DFT-PBEsol run on Sn3C2Si3 [P3m1] finished: formation energy = 0.2 eV/atom
DFT-HSE06 run on RbICl2 [P63/mmc] finished: formation energy = -1.2 eV/atom [experimental value: RbICl2 (Pnma): formation enthalpy -491.3 kJ/mol, or -1.273 eV/atom (powder, reaction calorimetry with aqueous silver nitrate)]
DFT (LDA) run on MgCdZn2O4 [Pmm2] (remark: doubtful: it includes the strain energy of another functional's geometry) finished: formation energy = -1.8 eV/atom
DFT-PBEsol run on CaPt5 [P6/mmm], on the lattice of CePt5 finished: density of states within about 0.2 eV of the Fermi level = 0.607 states/eV per atom